Computed values

| Formula | Space group | System | Theory | Calculated lowest direct band-gap energy E_dir [eV] | experimental value |
|---|---|---|---|---|---|
| wolframite-type InVO4 | P2/c | - | r2SCAN+rVV10 | 1.991 | - |
| 1T-HfSe2 | P-3m1 | +2% uniaxial strain along [0001], other dimensions held | HSE06+D3(BJ) | 2.246 | unstrained HfSe2 (1T, P-3m1): smallest direct gap = 2.02 eV (reflectivity) |
| MgAs2O6 | P-31m | - | QSGW | 7.219 | - |
| TiP₂O₆F₂ | P3̄m1 | (0001)-plane biaxial strain: +0.75% | DD-RSH-CAM | 6.630 | - |